Calculated properties

Q: What does DFT (LDA) give for tetragonal Ga₂SbBi (P4̄m2)?
A: The volume is 29.0 Å³/atom.

Task: estimate the CHGNet 0.3.0 (machine-learned potential) result for tetragonal Ni₂MnGa (I4/mmm) (at p = 5 GPa) (remark: doubtful: it relaxed to a cell whose proportions differ from the given one's by over 8%).
Answer: volume 11.7 Å³/atom

Task: estimate the MACE-MPA-0 (machine-learned potential) result for Mo2Ru3 (P3m1) (at 12 GPa).
Answer: volume 14.1 Å³/atom

Q: What does DFT-PBEsol give for tetragonal Lu₃PtAu₂ (P4/mmm)?
A: The volume is 20.5 Å³/atom.

Q: What does DFT-PBEsol give for tetragonal CsKCuBrCl₆ (I4̄m2)?
A: The volume is 28.4 Å³/atom.

Q: What does MACE-MPA-0 (machine-learned potential) give for tetragonal ordered Cs₀.₅Rb₁.₅PdH₄ (P4̄) (at p = 2 GPa)?
A: The volume is 20.2 Å³/atom.

Experimentally, unstrained MnCo2Si (Fm-3m) has a volume of 11.09 Å³/atom (diffraction).
Q: What does DFT-PBEsol give for Heusler MnCo2Si (Fm-3m) (-1% biaxial strain in the (111) plane)?
A: The volume is 10.6 Å³/atom.

Task: estimate the rigid-ion Morse (force field) result for orthorhombic TiGe₂SiO₈ (Cmmm).
Answer: volume 9.4 Å³/atom